{"formula": "Hf2 S4 Se2 Sn1", "sg": "Cm", "case": "neutral vacant hafnium site (Va_Hf) (site 2 of 2), 27 atoms/cell", "xc": "HSE06+D3(BJ)", "theoretical largest gap near EF [eV]": 1.167, "theoretical energy of the lowest unoccupied state relative to the highest occupied state [eV]": 1.167}
{"formula": "Cd3 Te7 Zn4", "sg": "P1", "case": "substitutional antimony impurity at the tellurium site (Sb_Te) (site 3 of 7), 1 of 14 replaced", "xc": "HSE", "theoretical largest gap near EF [eV]": 1.409, "theoretical energy of the lowest unoccupied state relative to the highest occupied state [eV]": 0.000}
{"formula": "rhombohedral KNbO3", "sg": "R3m", "case": "Bi substituting for Nb, 1 in 7", "xc": "HSE", "theoretical largest gap near EF [eV]": 3.203, "theoretical energy of the lowest unoccupied state relative to the highest occupied state [eV]": 3.203}
{"formula": "I3 Mo1", "sg": "Pmmn", "xc": "RS-DDH", "theoretical largest gap near EF [eV]": 2.404, "theoretical energy of the lowest unoccupied state relative to the highest occupied state [eV]": 2.404, "largest local spin magnetic moment μ_spin [μB]": 2.221}
{"formula": "S1 Se1", "sg": "P212121", "xc": "HSE06+D3(BJ)", "theoretical largest gap near EF [eV]": 2.073, "theoretical energy of the lowest unoccupied state relative to the highest occupied state [eV]": 2.073}
{"formula": "Na2 Sb1 Sc1 Te4", "sg": "P2/m", "xc": "GGA-PBEsol", "theoretical largest gap near EF [eV]": 0.963, "theoretical energy of the lowest unoccupied state relative to the highest occupied state [eV]": 0.963}
{"formula": "Al1 F6 Fe1", "sg": "P-31c", "case": "neutral interstitial aluminum (Al_i), 48 atoms/cell", "xc": "DD-RSH-CAM", "remark": "doubtful", "theoretical largest gap near EF [eV]": 4.528}
{"formula": "ordered Mg0.5Cd0.5S0.25Te0.75", "sg": "C2", "case": "substitutional selenium impurity at the tellurium site (Se_Te) (site 2 of 2), 1 of 12 replaced", "xc": "GW (G₀W₀@r2SCAN)", "theoretical largest gap near EF [eV]": 2.410, "theoretical energy of the lowest unoccupied state relative to the highest occupied state [eV]": 2.410}
{"formula": "ordered Mg0.125Hg0.5Zn0.375S", "sg": "P3m1", "case": "neutral vacant sulfur site (Va_S) (site 2 of 8), 48 atoms/cell", "xc": "r²SCAN", "theoretical largest gap near EF [eV]": 0.599, "theoretical energy of the lowest unoccupied state relative to the highest occupied state [eV]": 0.599}
{"formula": "AsSeCl", "sg": "C2/m", "xc": "HSE06+D3(BJ)", "theoretical largest gap near EF [eV]": 1.553, "theoretical energy of the lowest unoccupied state relative to the highest occupied state [eV]": 1.553}
{"formula": "Ca1 H1 Sb1 Zn1", "sg": "P3m1", "xc": "LC-ωPBE", "theoretical largest gap near EF [eV]": 5.496, "theoretical energy of the lowest unoccupied state relative to the highest occupied state [eV]": 5.496}
{"formula": "Ni1 O6 Ta2", "sg": "P42/mnm", "case": "substitutional tellurium impurity at the tantalum site (Te_Ta), 1 of 8 replaced", "xc": "HISS", "remark": "doubtful: the moment doesn't fit the electron count, so bands are partly filled on this k-mesh", "theoretical largest gap near EF [eV]": 2.876, "theoretical energy of the lowest unoccupied state relative to the highest occupied state [eV]": 0.000, "total spin moment per cell [μB]": 8, "largest local spin magnetic moment μ_spin [μB]": 1.781}
{"formula": "Au3 Se4 V1", "sg": "P-43m", "xc": "r²SCAN", "theoretical largest gap near EF [eV]": 0.667, "theoretical energy of the lowest unoccupied state relative to the highest occupied state [eV]": 0.667}
{"formula": "ZnGa2SnN4", "sg": "I-4", "case": "neutral Sn-on-Zn antisite, 40-atom cell", "xc": "GGA-PBEsol", "theoretical largest gap near EF [eV]": 0.535, "theoretical energy of the lowest unoccupied state relative to the highest occupied state [eV]": 0.000}
{"formula": "α-quartz SiO2", "sg": "P3221", "case": "Bi substituting for Si, 1 in 9", "observed": "undoped SiO2 (quartz, P3121): band gap = 9.0 eV (approximate)", "xc": "HISS", "theoretical largest gap near EF [eV]": 4.424, "theoretical energy of the lowest unoccupied state relative to the highest occupied state [eV]": 2.394, "total spin moment per cell [μB]": 1, "largest local spin magnetic moment μ_spin [μB]": 0.338}
{"formula": "wurtzite BP", "sg": "P63mc", "case": "Pd substituting for B, 1 in 36", "observed": "undoped BP (adamantine, F-43m): band gap = 2.0 eV (300 K)", "xc": "GFN1-xTB (tight binding)", "theoretical largest gap near EF [eV]": 1.545, "theoretical energy of the lowest unoccupied state relative to the highest occupied state [eV]": 0.000}
{"formula": "Al1 Ga1 S3", "sg": "Cmc21", "case": "neutral vacant sulfur site (Va_S) (next to 3 Al and 1 Ga), 30 atoms/cell", "xc": "HSE06+D3(BJ)", "theoretical largest gap near EF [eV]": 3.007, "theoretical energy of the lowest unoccupied state relative to the highest occupied state [eV]": 3.007}
{"formula": "H1 N1 Ra1", "sg": "I4mm", "case": "neutral vacant radium site (Va_Ra), 24 atoms/cell", "xc": "DD-PBE0", "remark": "doubtful: the moment doesn't fit the electron count, so bands are partly filled on this k-mesh", "theoretical largest gap near EF [eV]": 1.678, "theoretical energy of the lowest unoccupied state relative to the highest occupied state [eV]": 0.000, "total spin moment per cell [μB]": 0.999, "largest local spin magnetic moment μ_spin [μB]": 0.307}
{"formula": "YSc3Al2N6", "sg": "C2/m", "case": "neutral Y-on-Sc antisite (site 2 of 2), 36-atom cell", "xc": "HSE", "theoretical largest gap near EF [eV]": 1.383, "theoretical energy of the lowest unoccupied state relative to the highest occupied state [eV]": 1.383}
{"formula": "ordered Cs0.25Rb0.25Li0.5Br", "sg": "Amm2", "xc": "HISS", "theoretical largest gap near EF [eV]": 6.096, "theoretical energy of the lowest unoccupied state relative to the highest occupied state [eV]": 6.096}
{"formula": "Hg1 O1", "sg": "C2/c", "observed": "Hg1 O1 (Pnma): band gap = 2.2 eV (at an unstated temperature)", "xc": "HSE06+D3(BJ)", "theoretical largest gap near EF [eV]": 2.547, "theoretical energy of the lowest unoccupied state relative to the highest occupied state [eV]": 2.547}
{"formula": "ordered W0.5Mo0.5S0.5Se1.5", "sg": "P2/m", "case": "substitutional chlorine impurity at the selenium site (Cl_Se) (site 3 of 3), 1 of 12 replaced", "xc": "rVV10", "remark": "doubtful: the cell isn't fully relaxed", "theoretical largest gap near EF [eV]": 0.562, "theoretical energy of the lowest unoccupied state relative to the highest occupied state [eV]": 0.000}
{"formula": "ordered In0.5Al0.5As0.375Sb0.625", "sg": "Fmm2", "xc": "AM05", "theoretical largest gap near EF [eV]": 0.259, "theoretical energy of the lowest unoccupied state relative to the highest occupied state [eV]": 0.259}
{"formula": "C1 Li1 Na1 O3", "sg": "P-62m", "xc": "HSEsol", "theoretical largest gap near EF [eV]": 6.096, "theoretical energy of the lowest unoccupied state relative to the highest occupied state [eV]": 6.096}